{"formula": "Yb4Hf3O12", "sg": "P-1", "xc": "r²SCAN", "magnetic moment per atom [μB per atom]": 0.0}
{"formula": "Ca3EuO12Ti4", "sg": "Pm", "xc": "r²SCAN", "magnetic moment per atom [μB per atom]": 0.0}
{"formula": "Cd2MnNbO6", "sg": "C2/m", "xc": "r2SCAN+U", "magnetic moment per atom [μB per atom]": 0.0}
{"formula": "Co3Li4O16Sb2Sn3", "sg": "Cm", "xc": "r2SCAN+U", "magnetic moment per atom [μB per atom]": 0.0}
{"formula": "CeNNiP", "sg": "P4/nmm", "xc": "r²SCAN", "magnetic moment per atom [μB per atom]": 0.0}
{"formula": "SbTi8", "sg": "I4/mmm", "xc": "r²SCAN", "magnetic moment per atom [μB per atom]": 0.0}
{"formula": "kagome Fe3Sn2", "xc": "r²SCAN", "magnetic moment per atom [μB per atom]": 1.5, "experiment": "net moment 1.18 μB/atom (roughly, at 5 K)"}
{"formula": "NiPdTi2", "sg": "Pmm2", "xc": "r²SCAN", "magnetic moment per atom [μB per atom]": 0.0}
{"formula": "Mn2O11P3", "sg": "P-1", "xc": "r2SCAN+U", "magnetic moment per atom [μB per atom]": 0.4}
{"formula": "CrNpO6Ra2", "sg": "Fm-3m", "xc": "r2SCAN+U", "magnetic moment per atom [μB per atom]": 0.1}
{"formula": "Fe5Ga3", "sg": "Cmmm", "xc": "r²SCAN", "magnetic moment per atom [μB per atom]": 1.6}
{"formula": "Cu2Fe2Pd7", "sg": "C2/m", "xc": "r²SCAN", "magnetic moment per atom [μB per atom]": 0.8}